1. YLaO$_{2}$I$_{2}$ in Imma: r²SCAN+rVV10 (remark: doubtful) hole effective mass (harmonic mean over directions) 0.652 m_e
2. Ge, substitutional Sn, 1 in 32: DFT-LDA D(E) averaged from about 0.4 eV below to about 0.4 eV above E$_{F}$ 0.029 states/eV per atom
3. Sb$_{2}$Te$_{3}$ in Pnma: PBE+D3(BJ) volume 32 Å3/atom; vs lab value: Sb2Te3 (R-3m): volume = 31.24 Å³/atom (diffraction)
4. (100)-oriented SnPbSe$_{2}$ surface in P4/nmm, 6.5 Å film: GGA-PBE surface energy 0.4 J m⁻²
5. Te$_{4}$S$_{5}$ in P1, Sb dopant on a Te site (site 1 of 4), 25% Sb: GGA-PBEsol a 6.611 Å, unit cell dimension b 6.657 Å, cell length c 6.533 Å, ⟨d$_{NN}$⟩ (dopant site, 2-fold coordination) 2.497 Å, lattice volume change on a per-atom basis -4.546 %
6. Sn$_{2}$ZrS$_{6}$ in C2/m, 2D form, 2 layers: HSE06@PBE electron affinity (EA) 5.4 eV
7. Ti$_{3}$HfSi$_{8}$ in C222, Ge dopant on a Si site (next to 5 Si and 5 Ti), 1 in 24: GGA-PBEsol D(E) averaged from about 0.4 eV below to about 0.4 eV above E$_{F}$ 0.361 states/eV per atom
8. ZnCuO$_{2}$ in P3m1, F dopant on an O site (site 3 of 6), 1 in 18: r2SCAN meta-GGA ΔE$_{sub}$ -1.4 eV